GGA-PBE predicts that tin dioxide (SnO₂) [P3₂21] (remark: without LO-TO splitting) has a top optical phonon of 714 cm⁻¹. Experimentally, SnO2 (rutile, P42/mnm) has a highest zone-centre phonon of 782 cm⁻¹ (single crystal, B2g). PET-MAD-S 1.6 (machine-learned potential) gives ClCuGaP [R3m] (uniaxial strain ∥ [0001]: +1.5%) (remark: without LO-TO splitting) a top optical phonon of 397 cm⁻¹. PET-MAD-S 1.6 (machine-learned potential) predicts that Hf₂YZr [P-6m2] (remark: without LO-TO splitting) has a top optical phonon of 154 cm⁻¹. PET-OMat-S (machine-learned potential) predicts that MnO₂Zn [Pmc2₁] (remark: without LO-TO splitting) has a top optical phonon of 491 cm⁻¹. r²SCAN predicts that MgS₂ [R-3m] (relaxed from C2/m) (remark: without LO-TO splitting) has a top optical phonon of 522 cm⁻¹. PET-MAD-S 1.6 (machine-learned potential) gives Sn3Ge3N8 [R3] (remark: without LO-TO splitting) a top optical phonon of 813 cm⁻¹. MACE-MPA-0 (machine-learned potential) gives ordered Si₀.₅Ge₀.₅ [Cm] ((010) in-plane biaxial strain of +1.6%) (remark: without LO-TO splitting) a top optical phonon of 389 cm⁻¹. Experiment gives Si0.5Ge0.5 (diamond-type random alloy, Fd-3m) a highest zone-centre phonon of 490 cm⁻¹ (film, 300 K, Raman scattering). SevenNet-l3i5+D3(BJ) (machine-learned potential) predicts that ordered Ge₂.₅Sn₀.₅N₄ [I-4] (remark: without LO-TO splitting) has a top optical phonon of 834 cm⁻¹. LDA gives diamond-structure silicon (at a pressure of 1.5 GPa) (remark: without LO-TO splitting) a top optical phonon of 521 cm⁻¹. In the lab, Si (Fd-3m) at ambient pressure shows a highest zone-centre phonon of 520 cm⁻¹ (Raman scattering). GGA-PBE gives InGaAlAs3 [P3m1] (+1.5% uniaxial strain along [11-20]) (remark: without LO-TO splitting) a top optical phonon of 346 cm⁻¹. r2SCAN+SOC predicts that a sheet of ordered W₀.₅Mo₀.₅S₂ (remark: without LO-TO splitting) has a top optical phonon of 459 cm⁻¹. MACE-MPA-0 (machine-learned potential) predicts that silicon carbide (SiC) [R3m] (remark: without LO-TO splitting) has a top optical phonon of 957 cm⁻¹. In experiments on SiC (3C (zinc blende), F-43m), the highest zone-centre phonon is 797.5 cm⁻¹ (292 K, FTIR reflectance). SevenNet-l3i5 (machine-learned potential) gives BiCr₄LiO₈ [I-4m2] (remark: doubtful; without LO-TO splitting) a top optical phonon of 617 cm⁻¹. GGA-PBEsol gives Yb2Ti2O7 [Fd-3m] (+4.5% biaxial strain in the (001) plane) (remark: without LO-TO splitting) a top optical phonon of 761 cm⁻¹. PET-MAD-S 1.6 (machine-learned potential) predicts that ordered TaMoGe₀.₅Si₃.₅ [P4mm] (remark: without LO-TO splitting) has a top optical phonon of 407 cm⁻¹. GGA-PBEsol predicts that Al₂NP [P3m1] ((0001) in-plane biaxial strain of -1.2%) (remark: doubtful: the k-mesh, or the interpolation on it, may be too coarse; without LO-TO splitting) has a top optical phonon of 644 cm⁻¹. MACE-MPA-0 (machine-learned potential) predicts that Co4Ni4Ge3Si5 [Pm] (remark: without LO-TO splitting) has a top optical phonon of 367 cm⁻¹. GGA-PBEsol predicts that MgSnN2 [R3m] (on the lattice of MgGeN2) (remark: without LO-TO splitting) has a top optical phonon of 767 cm⁻¹. MACE-MPA-0 (machine-learned potential) gives Cd₃Hf₂O₉Sn [P3m1] (remark: without LO-TO splitting) a top optical phonon of 811 cm⁻¹. RPBE gives zinc blende ZnO ((111) in-plane biaxial strain of +2%) (remark: without LO-TO splitting) a top optical phonon of 333 cm⁻¹. When unstrained ZnO (P63mc) is measured, the highest zone-centre phonon is 551.7 cm⁻¹ (single crystal, 10 K, inelastic neutron scattering). GFN1-xTB (tight binding) predicts that ordered AlP₀.₂₅As₀.₇₅ [I-42m] (remark: without LO-TO splitting) has a top optical phonon of 396 cm⁻¹. PET-OMat-S (machine-learned potential) predicts that As₂GaTl [P4/mmm] (remark: without LO-TO splitting) has a top optical phonon of 132 cm⁻¹. PET-OMat-S (machine-learned potential) gives CaCdSn2 [P4/mmm] (+1.2% biaxial strain in the (001) plane) (remark: without LO-TO splitting) a top optical phonon of 184 cm⁻¹. PET-MAD-S 1.6+D3(BJ) (machine-learned potential) gives β-gallium selenide [P6₃/mmc] (-2.25% (0001) biaxial strain, out-of-plane dimension fixed) (remark: without LO-TO splitting) a top optical phonon of 315 cm⁻¹. When unstrained GaSe (hexagonal layered (beta), P63/mmc) is measured, the highest zone-centre phonon is 306.4 cm⁻¹ (single crystal, Raman scattering). PBE+D3(BJ) predicts that ordered In₀.₂₅Ga₀.₇₅Te₀.₅Se₀.₅ [P3m1] (uniaxial strain ∥ [0001]: -1%) (remark: without LO-TO splitting) has a top optical phonon of 282 cm⁻¹. PET-MAD-S 1.6+D3(BJ) (machine-learned potential) predicts that Al₃AsSb₂ [P3m1] (remark: without LO-TO splitting) has a top optical phonon of 362 cm⁻¹. GGA-PBEsol gives indium monotelluride (InTe) [Pnnm] (remark: without LO-TO splitting) a top optical phonon of 180 cm⁻¹. SevenNet-l3i5 (machine-learned potential) predicts that CrN₈Ti₇ [P-3m1] (remark: without LO-TO splitting) has a top optical phonon of 624 cm⁻¹. r2SCAN+rVV10 gives lead selenite (PbSeO₃) [P2₁/m] (remark: without LO-TO splitting) a top optical phonon of 794 cm⁻¹. GGA-PBE gives PdRh [P4/mmm] (remark: without LO-TO splitting) a top optical phonon of 219 cm⁻¹. MACE-MPA-0 (machine-learned potential) gives Ag₅Bi₂Cu [Pmm2] (remark: without LO-TO splitting) a top optical phonon of 133 cm⁻¹. GGA-PBE gives sodium orthovanadate (Na₃VO₄) [I-42m] ((001) in-plane biaxial strain of +2.4%) (remark: without LO-TO splitting) a top optical phonon of 798 cm⁻¹.